DFT results

Calculations on nickel bromide (space group R-3m) (+2.4% (0001) biaxial strain, out-of-plane dimension fixed) with DFT (LDA) yield a net spin moment of 0.67 Bohr magnetons per atom.

With DFT (r2SCAN), we obtain for VN (space group P63/mmc) a volume per atom of 8.6 Å³/atom. Experiment gives VN (Fm-3m) a volume of 8.82 Å³/atom (293 K, diffraction).

Calculations on AlGaO3 (space group R3c) (under biaxial strain of +1.2% in the (0001) plane) with DFT (r2SCAN) yield a static dielectric constant κ of 12.7.

With rev-vdW-DF2, we obtain for BiSbTe3 (space group P3m1) (uniaxially strained by +1.5% along [11-20]) an elastic strain energy of 1.089 meV atom⁻¹ and a uniaxial stress (+ tensile, − compressive) of 0.692 GPa.

With DFT-PBEsol, we obtain for InSe (space group I4/mcm) (-3% uniaxial strain along [001], other dimensions held) an elastic strain energy of 6.135 meV atom⁻¹ and a uniaxial stress (+ tensile, − compressive) of -2.514 GPa.

Calculations on In3PAs2 (space group I-4m2) (under biaxial strain of +3% in the (001) plane) with SevenNet-l3i5 (machine-learned potential) yield an elastic strain energy of 11.65 meV atom⁻¹ and a mean in-plane stress (negative in compression) of 2.134 GPa.

Calculations on ordered W0.25Mo0.75Te2 (space group Pm) (under 4 GPa pressure) with optB88-vdW yield a calculated energy band gap of 0.00 eV.

With PET-OMat-S (machine-learned potential), we obtain for Ga3As2Sb (space group Imm2) (under biaxial strain of -1.5% in the (001) plane) an elastic strain energy of 3.517 meV atom⁻¹ and a mean in-plane stress (negative in compression) of -1.467 GPa.

With PBE+U, we obtain for Sr2LuNi3O7 (space group Pmm2) a lattice parameter a of 3.884 Å, a length of lattice vector b of 11.31 Å and a lattice parameter c of 3.779 Å.

Calculations on Cs2PbSnBr6 (space group P4/m) (under 4 GPa pressure) with GLLB-SC yield a calculated energy band gap of 0.90 eV.

Calculations on Ba2YCu5S6 (space group C2/m) (under biaxial strain of +0.75% in the (100) plane) with DFT-PBEsol yield a calculated energy band gap of 0.89 eV.

Calculations on ordered Sn0.25Si0.75O2 (space group Cmmm) with DFT-PBE yield a calculated lowest direct band-gap energy E_dir of 3.422 eV.

Calculations on TaOS (space group Pmn2_1) (under 1.5 GPa pressure) with LAK yield a calculated energy band gap of 0.00 eV.

Calculations on Pb3SnHf2O9 (space group P4/mmm) with MACE-MPA-0 (machine-learned potential) (remark: without LO-TO splitting) yield a highest Γ-point phonon frequency of 731 1/cm.

Calculations on MoSi2C3 (space group P3m1) (+1% biaxial strain in the (0001) plane) with DFT-PBEsol yield a strain perpendicular to the (0001) plane of -0.461 %.

With hybrid DFT (HSE06), we obtain for IrCo3GeSi3 (space group R3) (under 5 GPa pressure) a calculated lowest direct band-gap energy E_dir of 0.154 eV.

With PBE+D3(BJ), we obtain for TiSnS4 (space group P3m1) a lattice parameter a of 3.529 Å, a lattice parameter c of 11.49 Å, a crystallographic density Dx of 3.950 g/cm3 and a mean nearest-neighbor separation of 2.497 Å.

With CHGNet 0.3.0 (machine-learned potential), we obtain for ordered In0.5Ga0.5Te (space group R-3m) (remark: without LO-TO splitting) a highest Γ-point phonon frequency of 92 1/cm.

Calculations on PtIrGe2 (space group Pmc21) (-1.6% biaxial strain in the (001) plane) with PET-OMat-S (machine-learned potential) yield an elastic strain energy of 5.867 meV atom⁻¹ and a mean in-plane stress (negative in compression) of -3.628 GPa.

With DFT-PBE, we obtain for CaCd2P2 (space group P-3m1) a calculated energy band gap of 0.97 eV. In the lab, CaCd2P2 (P-3m1) shows a band gap of 1.58 eV (powder, photoluminescence).

Calculations on TiOHCl (space group Pmm2) with DFT-PBE yield a net spin moment of 0.27 Bohr magnetons per atom.

With HSE06@PBE, we obtain for indium oxide (space group R-3c) (under 15 GPa pressure) a calculated lowest direct band-gap energy E_dir of 3.199 eV. When In2O3 (cubic, Ia-3) at ambient pressure is measured, the band gap is 2.8 eV.

With optB88-vdW, we obtain for bismuth niobate (space group Cmmm) a calculated lowest direct band-gap energy E_dir of 1.412 eV. Measurements on BiNbO4 (P-1) find an optical gap of 3.36 eV (at an unstated temperature, by diffuse reflectance, on a polycrystal).

Calculations on HgZnTe2 (space group R3m) with PBE+D4 yield a lowest optical-branch frequency at the BZ center (negative for an imaginary mode) of 44.44 1/cm.

With HSE06@PBE, we obtain for ordered Sn0.5Si0.5O2 (space group Cmmm) (+2% (001) biaxial strain, out-of-plane dimension fixed) a calculated energy band gap of 3.53 eV.

With MACE-MPA-0 (machine-learned potential), we obtain for IrPtNi2Si4 (space group Pm) (remark: without LO-TO splitting) a highest Γ-point phonon frequency of 427 1/cm.

With DFT-PBE, we obtain for spinel CuGa2O4 (space group Fd-3m) an electronic density of states near the Fermi level (within about 0.4 eV) of 0.459 states/eV per atom, a spin polarization P close to the Fermi level of -79.27 % and a max. atomic spin moment ms of 0.612 Bohr magnetons.

With RPBE, we obtain for Al2NP (space group P3m1) an E_form of -0.58 eV per atom.

With PET-OMAD-S (machine-learned potential), we obtain for Ga3P2As (space group P-4m2) (uniaxially strained by +1.5% along [100]) a volume per atom of 21.1 Å³/atom.

With DFT-PBEsol, we obtain for GdRu3 (space group Pm-3m) a net spin moment of 1.51 Bohr magnetons per atom.

With SevenNet-0 (machine-learned potential), we obtain for Ni3Sn2Bi2 (space group Cm) (-1% uniaxial strain along [100]) a volume per atom of 19.7 Å³/atom.

Calculations on SmY2O4Cl (space group P4/mmm) with DFT (r2SCAN) yield an electronic density of states near the Fermi level (within about 0.2 eV) of 0.582 states/eV per atom, a spin polarization P close to the Fermi level of 100 % and a max. atomic spin moment ms of 4.877 Bohr magnetons.